Co3Fe2NiSi2 (space group P-4m2, no. 115); r2SCAN; mean atomic volume 11.0 A^3/atom
As2K2Ti (space group Ibam, no. 72); PBE; mean atomic volume 32.1 A^3/atom
La2Ta17 (space group I4/mmm, no. 139); r2SCAN; mean atomic volume 19.8 A^3/atom
PtSbSm (space group P6_3mc, no. 186); r2SCAN; mean atomic volume 23.6 A^3/atom
MgAuPb (space group F-43m); r2SCAN; mean atomic volume 24.0 A^3/atom
ordered Ba0.5Sr0.5F2 (space group P2_1/c, no. 14); r2SCAN; mean atomic volume 16.9 A^3/atom
Ca2H4Pt (space group I4/mmm, no. 139); r2SCAN; mean atomic volume 12.2 A^3/atom
P2SnZn (space group R3m, no. 160); r2SCAN; mean atomic volume 22.6 A^3/atom
Hf3Te2 (space group I4/mmm, no. 139); r2SCAN+D4; mean atomic volume 25.2 A^3/atom
CoGeNaO4 (space group P-1, no. 2), no spin; r2SCAN; mean atomic volume 10.9 A^3/atom
PdRh3Sr2 (space group R-3m, no. 166); PBEsol; mean atomic volume 18.7 A^3/atom
Br3CsMn (space group Pm-3m, no. 221); r2SCAN+U+rVV10; mean atomic volume 31.1 A^3/atom [experiment: Br3CsMn (P63/mmc): volume 32.76 Å³/atom (diffraction)]
Co2HHfMn (space group P4_2/mmc, no. 131); r2SCAN; mean atomic volume 11.8 A^3/atom
Ca3O6Rh (space group P2_1/c, no. 14); r2SCAN; mean atomic volume 12.7 A^3/atom
double perovskite Ba2CdO6W (space group Fm-3m, no. 225); r2SCAN+U; mean atomic volume 14.6 A^3/atom
ordered CrAs0.5P1.5 (space group Pm, no. 6); r2SCAN+rVV10; mean atomic volume 15.6 A^3/atom